Q: What does rMGGAC give for rutile F2Mg [P4_2/mnm] (starting from the rutile prototype)?
A: The calculated minimum direct energy gap is 8.528 eV.
Measurements on it find a band gap of 12.4 eV (reflectance).

Task: estimate the QSGW result for ScSrTe4Y [P2/m].
Answer: calculated minimum direct energy gap 1.591 eV

Q: What does HSE06 give for KNaCdTe2 [I-4m2]?
A: The calculated minimum direct energy gap is 1.753 eV.

Q: What does PBEsol give for GeSi4Sn [Imm2]?
A: The calculated minimum direct energy gap is 0.223 eV.

Task: estimate the AM05 result for rocksaline MgMoN2 (under biaxial strain of -4.5% in the (10-10) plane, other dimensions fixed).
Answer: calculated minimum direct energy gap 1.355 eV

Q: What does HSE06 give for Hf2N2S [P-3m1] (ε_[0001] = +0.75%, uniaxial)?
A: The calculated minimum direct energy gap is 2.821 eV.

Q: What does HSE06+D3(BJ) give for HfS8Ti2Zr [P3m1] (ε_[11-20] = -3%, uniaxial)?
A: The calculated minimum direct energy gap is 1.086 eV.

Q: What does DD-RSH-CAM give for AuGaS2 [P4_2/m]?
A: The calculated minimum direct energy gap is 5.248 eV.